Calculated properties

At the r2SCAN meta-GGA level, Ca4SiN4 (P21/c, monoclinic) shows a density of 3.04 g/cm³, an energy above competing phases of -8 meV/atom and a cohesive energy of 4.83 eV/atom.
According to r²SCAN+DMFT at 600 K with J = 0.5 eV and a fixed double counting, MnCoGa (I4mm, tetragonal) (j: 0.5, double counting: fixed, bands: r2scan, kelvin: 600) has a resistivity's change with a tenth of the assumed scattering rate of 18 %, a paramagnet's power factor at 600 K by DMFT of 0.0 μW/(cm K²) and a paramagnet's electronic thermal conductivity at 600 K by DMFT of 12.7 W/(m K).
At the HSE06 hybrid DFT level, ordered Mg0.5Hg0.5Se (I-42d, tetragonal) shows a calculated band gap of 1.69 eV.
At the the bands' velocities (r²SCAN, with PBEsol's spin-orbit correction) level, In3Te2 (R-3m, rhombohedral) shows a plasma energy in r2SCAN, with any correction for spin-orbit coupling of 4.29 eV.
At the r2SCAN meta-GGA level, the (100) surface of LiSc4Ge4 (Pnma) shows a surface energy of 1.17 J/m2.
At the r2SCAN meta-GGA level, La5Pd5Cu2 (C2/m) shows a magnetic moment of 0.00 μB/atom.
According to r2SCAN meta-GGA, the (11-20) surface of NaPrPb (P63/mmc) has a work function of 3.15 eV.
According to derived from AMSET without the carriers' screening of phonons (r²SCAN's bands fitted to HSE06's, with spin-orbit coupling), and from the phonons' Boltzmann equation (r²SCAN+rVV10), MgCd2ZnSe4 (I-42m, tetragonal) (temperature: 600, bands: hse06, carriers: electrons, doping: 19) has a peak figure of merit with electrons at 600 K for the lattice scaled from 300 K of 0.082.
According to r2SCAN meta-GGA, Hg7In (Fm-3m) has a density of 11.80 g/cm³, an energy above competing phases of 8 meV/atom, a cohesive energy of 0.71 eV/atom and a states at Fermi level of 0.18 per eV per atom.
According to HSE06 hybrid DFT, BaCoF6 (R-3m, rhombohedral) has a highest vibration at Γ, without the longitudinal shift, in HSE06 of 631 cm⁻¹, a scattering efficiency of the strongest Raman line above 50 cm⁻¹ in HSE06 of 180.9 10⁻⁹ per cm and steradian, a scattering efficiency of all the Raman lines above 50 cm⁻¹, longitudinal ones aside, in HSE06 of 382.2 10⁻⁹ per cm and steradian, a share of the strongest Raman line in the spectrum's area, in HSE06 of 47 % and a frequency of the strongest Raman line in HSE06 of 612 cm⁻¹.
At the r2SCAN meta-GGA level, Ag2HgSiTe4 (I-42m, tetragonal) shows an electron-phonon coupling λ with 0.05 holes per atom in r2SCAN of 0.307, a logarithmic mean energy of the phonons that couple with 0.05 holes per atom in r2SCAN of 6.3 meV, a superconducting temperature by anisotropic theory with 0.05 holes per atom in r2SCAN of 0.0 K and a superconducting temperature with 0.05 holes per atom in r2SCAN of 0.0 K.
Measurements on Na2Mn3O7 (P-1) find a volume of 11.43 Å³/atom (diffraction). At the r2SCAN meta-GGA level, Na2Mn3O7 (P-1) shows a volume of 11.3 Å³/atom.
At the HSE06 hybrid DFT level, ThHf2N4 (Pnma, orthorhombic) shows a volume of 13.1 Å³/atom.
According to r2SCAN meta-GGA, PbPr2O2 (I4/mmm) has a density of 7.31 g/cm³, an energy above competing phases of -21 meV/atom and a states at Fermi level of 0.31 per eV per atom.
At the r2SCAN meta-GGA level, Ti8C4N (R-3m, rhombohedral) shows a formation energy of -1.02 eV/atom.
According to r2SCAN meta-GGA, BaPdGa6 (P4/mmm, tetragonal) has a formation energy of -0.50 eV/atom.